Computed values

formula	symmetry	case	method	remark	result	lab value
trigonal HfN6Nb4Ta	#156	-	MACE-MPA-0 (machine-learned potential)	-	bulk modulus 377 GPa	-
α-cristobalite silica	#92	-	PBE+D3(BJ)	doubtful: it includes the strain energy of another functional's geometry	ΔE relative to P6322 -8.82 meV per atom	-
BrISn	-	2D form, with the lattice vectors of PbBrI	HSE06@PBE	doubtful	ionization energy 6.7 eV	-
α-tin selenide	#62	-	PBE0@PBE	-	computed direct gap Eg,dir 1.724 eV	smallest direct gap = 1.05 eV (orthorhombic layered Pmcn, 300 K, polarised white-light reflection/transmission)